Simulation summary

crystal & symmetry & case & experiment & theory & remark & result \\
\hline
In$_3$PAsSb & Cm & - & - & WC & doubtful: it includes the strain energy of another functional's geometry & formation energy per atom -0.14 eV atom⁻¹ \\
ordered Sn$_{0.25}$Ge$_{0.75}$Te & Pm-3m & - & Sn0.25Ge0.75Te (alloy, R3m): shear modulus = 16.5 GPa (resonant ultrasound spectroscopy at room temperature), Young's modulus = 42.9 GPa (resonant ultrasound spectroscopy at room temperature) & PBEsol & - & G$_{VRH}$ 41.67 GPa; Young's modulus E in the Hill approximation 99.52 GPa \\
PtGa$_4$(110) surface & Ccce & 5.0 Å film & - & PBEsol & - & average nearest-neighbour interatomic distance 2.565 angstrom; vertical distance between the film's topmost and bottommost nuclei 3.777 angstrom; shortest nearest-neighbor distance 2.526 angstrom \\
CrAsBr & R3m & neutral As-on-Br antisite (site 1 of 2), 24-atom cell, from the pure elements & - & PBEsol & - & formation energy 1.68 eV \\
YbBiSb & Amm2 & - & - & PBE & - & density of states N(E) averaged over approximately E$_F$ ± 0.4 eV 1.327 states/eV per atom \\
Ga4Sb3As & P-43m & - & - & RPBE & doubtful: it includes the strain energy of another functional's geometry & ΔE$_{mix}$ vs. F-43m GaAs and F-43m GaSb 19.78 meV atom⁻¹ \\
LaEuV$_2$O$_8$ & I-4m2 & - & - & PET-OMat-S (machine-learned potential) & - & G$_{VRH}$ 37.25 GPa; Young's modulus E in the Hill approximation 99.02 GPa; elastic stiffness c11 170.7 GPa; elastic stiffness c12 29.56 GPa; elastic stiffness c13 61.65 GPa; elastic stiffness c33 250.8 GPa \\
Au$_5$CoSn$_6$ & P-3m1 & - & - & PBEsol & - & unit-cell edge length a 4.231 angstrom; length of lattice vector c 16.45 angstrom \\